formula, space group, system, theory, remark, result, expt.
Na2TlInBr4, "Imma, orthorhombic", -, SCAN, -, computed smallest direct gap 3.351 eV, -
K2MgC2O6, "R-3m, rhombohedral", -, rSCAN, -, computed smallest direct gap 4.773 eV, -
Li3Nb2S11, "C2/c, monoclinic", -, PBEsol, -, computed smallest direct gap 1.084 eV, -
trilead tetraoxide (Pb3O4), "P2_1/c, monoclinic", with the lattice vectors of Sn3O4, r2SCAN+rVV10, -, computed smallest direct gap 2.618 eV, -
GaAlPAs, "P3m1, trigonal", +3% biaxial strain parallel to (0001), QSGW, -, computed smallest direct gap 1.962 eV, -
Ca2ScTaO6, "P4/mmm, tetragonal", -, PBEsol0, -, computed smallest direct gap 4.049 eV, -
chalcopyrite AgGaS2, I-42d, +3% uniaxial strain along [100], HSE06, -, "computed smallest direct gap 2.269 eV; energy relative to the unstrained cell 2.615 meV/atom; uniaxial stress, positive in tension 1.354 GPa", unstrained AgGaS2 (I-42d): band gap = 2.7 eV
chalcostibite CuSbS2, Pnma, -3.6% uniaxial strain along [010], GLLB-SC, -, computed smallest direct gap 2.285 eV, "unstrained CuSbS2 (Pnma): smallest direct gap = 1.45 eV (powder, diffuse reflectance)"
cadmium monoxide (CdO), "Fm-3m, cubic", uniaxially strained by +2.25% along [001], HSE03, -, computed smallest direct gap 1.831 eV, "unstrained CdO (rock salt, Fm-3m): smallest direct gap = 2.3 eV"
87R-carborundum, -, -, r2SCAN+D4, -, computed smallest direct gap 3.518 eV, "SiC (3C, F-43m): smallest direct gap = 6.0 eV (298 K)"
CFN, "Imm2, orthorhombic", at a pressure of 1 GPa, r2SCAN+D3(BJ), doubtful, computed smallest direct gap 6.563 eV, -
Mg2Zn6SeSTe6, "Cm, monoclinic", -, HSE06, -, computed smallest direct gap 2.223 eV, -
YLuCd2P2O2, "P2/m, monoclinic", with the lattice vectors of YLuZn2P2O2, PBEsol, -, computed smallest direct gap 0.668 eV, -
RbBeAs, "P6_3/mmc, hexagonal", with the lattice vectors of RbBeP, RS-DDH, -, computed smallest direct gap 1.382 eV, -
RbLi3S2, "C2/m, monoclinic", -, PBEsol, -, computed smallest direct gap 3.127 eV, -
Te2SeSO8, "Cm, monoclinic", uniaxially strained by +0.5% along [010], r2SCAN, -, computed smallest direct gap 3.450 eV, -